Calculated properties

With DFT (r2SCAN), we obtain for Sr<sub>2</sub>Pt<sub>6</sub>Sn (space group C2/m, No. 12) a first-shell ⟨d⟩ at the Pt site of 2.806 Å.
Calculations on C<sub>12</sub>H<sub>10</sub>Cl<sub>2</sub>HgN<sub>2</sub>O<sub>4</sub> (space group P-1, No. 2) with HSE06+D3(BJ) yield a mean atomic volume of 11.2 A^3/atom. When C12H10Cl2HgN2O4 (P-1) is measured, the volume is 11.63 Å³/atom (298 K, diffraction).
Calculations on Mg2SeS (space group P-4m2) (-1% uniaxial strain along [100]) with DFT-LDA yield a CBM effective mass of 0.23 m0.
With rVV10, we obtain for V<sub>2</sub>Se<sub>3</sub> (space group C2/m, No. 12) (uniaxial [010] strain of -1.6%) a calculated electronic band gap of 0.00 eV.
With DFT (PBEsol), we obtain for Hg<sub>2</sub>Mg<sub>5</sub>S<sub>7</sub> (space group I-4m2, No. 119) a lowest Γ-point phonon frequency excluding acoustic modes (imaginary reported as negative) of 23.03 cm-1.
Calculations on Fe<sub>5</sub>Ir<sub>4</sub> (space group I4/mmm, No. 139) with hybrid DFT (HSE06) (remark: not the ground state; doubtful: it includes the strain energy of another functional's geometry) yield an E<sub>f</sub> of 0.01 eV per atom.
Calculations on Ta<sub>12</sub>Os<sub>3</sub>Ir (space group I4/mmm, No. 139) with vdW-DF-cx (remark: doubtful: it includes the strain energy of another functional's geometry) yield an E<sub>f</sub> of -0.28 eV per atom.
Calculations on Co<sub>3</sub>Pb (space group Cmcm, No. 63) with hybrid DFT (HSE06) yield a density of states within about 0.2 eV of the Fermi energy of 0.199 states/eV per atom, a degree of spin polarisation around E<sub>F</sub> of 33.74 % and a largest atomic spin magnetic moment of 1.843 μB.
Calculations on Hg<sub>3</sub>Se<sub>2</sub>Te (space group P31m, No. 157) (same cell size and shape as Cd<sub>3</sub>Se<sub>2</sub>Te) with hybrid DFT (HSE06) yield a calculated electronic band gap of 0.00 eV.
With CHGNet 0.3.0+D3(BJ) (machine-learned potential), we obtain for C4H6N4O3Se2 (space group P-1) (at 1 GPa) a mean atomic volume of 10.1 A^3/atom.
Calculations on β-copper gallium oxide (uniaxial [001] strain of -0.8%) with PET-OMat-S (machine-learned potential) yield an elastic strain energy of 0.329 meV per atom and a σ (uniaxial, tension positive) of -1.061 GPa.
Calculations on C<sub>10</sub>H<sub>6</sub>Br<sub>2</sub>AgAt<sub>4</sub>N<sub>2</sub> (space group P-1, No. 2) (pressurized to 1 GPa) with r2SCAN+D3(BJ)-ATM+SOC yield a calculated electronic band gap of 0.00 eV.
Calculations on TiPd austenite (pressurized to 7.5 GPa) with hybrid DFT (HSE06) yield a mean atomic volume of 15.0 A^3/atom. In experiments on TiPd (Pm-3m) at ambient pressure, the volume is 16.08 Å³/atom (diffraction).
Calculations on GeZrO<sub>3</sub> (space group R3m, No. 160) with DFT (r2SCAN) yield a directional harmonic mean hole mass ⟨1/m<sub>h</sub>*⟩⁻¹ of 1.552 m0, an isotropic shear modulus μ (Hill approximation) of 43.22 GPa, a Young's modulus E in the Hill approximation of 115.5 GPa, a C<sub>11</sub> of 243.7 GPa and a C<sub>12</sub> of 142.4 GPa.
With TASK, we obtain for C<sub>2</sub>Cl<sub>4</sub>N<sub>3</sub>As (space group Cmcm, No. 63) (remark: doubtful) a directional harmonic mean hole mass ⟨1/m<sub>h</sub>*⟩⁻¹ of 2.445 m0.
With r2SCAN+rVV10, we obtain for lead molybdate (PbMoO<sub>4</sub>) (space group I4<sub>1</sub>/amd, No. 141) (same cell size and shape as BaMoO<sub>4</sub>) a calculated direct band gap of 3.669 eV.